DFT results

PBE0@PBE gives ZrPbS4 [P3m1] a calculated smallest direct gap of 1.826 eV.
GW (G0W0 from PBE) gives CsAuO [Cmcm] a calculated smallest direct gap of 2.351 eV.
DFT-LDA predicts that MoSSe [Cm, No. 8] (at 2 GPa) has a calculated smallest direct gap of 1.107 eV.
HSE06@PBE predicts that ordered Mg0.75Zn0.25Te [Cmmm, No. 65] (-1.5% uniaxial strain along [001]) has a calculated smallest direct gap of 0.815 eV.
HSE06@PBE gives cinnabar-type mercury(II) selenide a calculated smallest direct gap of 1.227 eV. In experiments on HgSe (F-43m), the band gap is 0.0 eV (zero-gap material).
HSE06@PBE gives a sheet of Bi2Te3 (+3% uniaxial strain along a shortest lattice vector) a calculated smallest direct gap of 1.633 eV.
GGA-PBEsol gives tungsten dinitride [P-6m2, No. 187] (+1% uniaxial strain along [1-100]) a calculated smallest direct gap of 1.474 eV.
revPBE predicts that boron subphosphide [R-3m, No. 166] (+2% biaxial strain in the (10-10) plane) has a calculated smallest direct gap of 2.501 eV.
optB88-vdW gives CdHgBr2I2 [P-4m2, No. 115] (-0.5% uniaxial strain along [110]) a calculated smallest direct gap of 1.113 eV.
revPBE gives TiZr2O6 [I4/mmm, No. 139] a calculated smallest direct gap of 1.575 eV.
HSEsol predicts that ordered SnS0.25Se0.75 [Pm, No. 6] has a calculated smallest direct gap of 1.193 eV. Experiment gives SnS0.25Se0.75 (alloy, Pnma) a band gap of 0.99 eV (77 K).
HSE06@PBE predicts that Pb2SSe [R-3m] (at 0.5 GPa) has a calculated smallest direct gap of 0.551 eV. Experiment gives PbS0.5Se0.5 (alloy, Fm-3m) at ambient pressure a band gap of 0.33 eV (300 K).
PBE+D3 gives Cd4HgS5 [P3m1] (P3m1 order with 10% unlike pairs) a calculated smallest direct gap of 0.489 eV.
GLLB-SC predicts that GeSiO4 [Cmmm] has a calculated smallest direct gap of 4.925 eV.
GW (G0W0 from PBE) gives gallium mononitride [P63/mmc, No. 194] a calculated smallest direct gap of 2.669 eV. Experimentally, GaN (hexagonal, P63mc) has a band gap of 3.5 eV (0 K).
rSCAN predicts that ε-molybdic anhydride has a calculated smallest direct gap of 2.997 eV. Measurements on MoO3 (orthorhombic alpha-MoO3, Pnma) find a smallest direct gap of 3.2 eV (nanostructure, diffuse reflectance spectroscopy).
HSE06@PBE predicts that ferroelectric orthorhombic hafnium(IV) oxide has a calculated smallest direct gap of 6.554 eV. In experiments on HfO2 (monoclinic, P21/c), the smallest direct gap is 5.61 eV (powder, 300 K, diffuse reflectance).
HSE predicts that ScGaO3 [C2/m, No. 12] has a calculated smallest direct gap of 5.866 eV.
HSE gives a 2D slab of Bi2Te2S (+2.4% uniaxial strain along a shortest lattice vector) a calculated smallest direct gap of 1.599 eV.
HSE06@PBE gives Sn2ZrS6 [P-3m1, No. 164] (on the lattice of Sn2PtS6) a calculated smallest direct gap of 2.335 eV.
r²SCAN predicts that K3TaSb2O9 [P-3m1] has a calculated smallest direct gap of 2.510 eV.
GGA-PBEsol gives 2H-copper aluminum dioxide [P63/mmc, No. 194] a calculated smallest direct gap of 2.484 eV.
GW (G0W0 from PBEsol) predicts that InGa3Se3S [P3m1, No. 156] (at 1.5 GPa) has a calculated smallest direct gap of 1.436 eV.
revPBE+D3(BJ) gives silicon(IV) oxide [Ima2, No. 46] (-1.2% biaxial strain in the (001) plane) a calculated smallest direct gap of 6.059 eV. Experiment gives unstrained SiO2 (P42/mnm) an optical gap of 8.75 eV (single crystal, 290 K, optical absorption threshold).